DFT results

BiAlS2 [R-3m], (11-20) facet, 5.2 Å slab by HSE06 => calculated smallest direct gap 0.146 eV
W2SeTe3 [Cm] by HSEsol => calculated smallest direct gap 1.401 eV
Zn3S2Se [Cmc21], (110) facet, 11.3 Å slab by HSE06 => calculated smallest direct gap 3.366 eV
PbCs2F6 [P-3m1] by mBEEF => calculated smallest direct gap 4.643 eV
Cs2MgI4 [I4/mmm], (100) surface, 14.5 Å film by LDA => calculated smallest direct gap 2.610 eV
baddeleyite-type TaNO, (100) facet, 9.8 Å slab by r2SCAN => calculated smallest direct gap 1.993 eV; vs expt.: bulk TaNO (P21/c): smallest direct gap = 2.67 eV (powder, optical)
Zr2Sn3S5Se5 [Cm], sheet, 1 layer by r²SCAN+D3(BJ) => calculated smallest direct gap 1.027 eV
AgLiC2 [P-6m2], (11-20) facet, 9.4 Å slab by HSE06 => calculated smallest direct gap 3.024 eV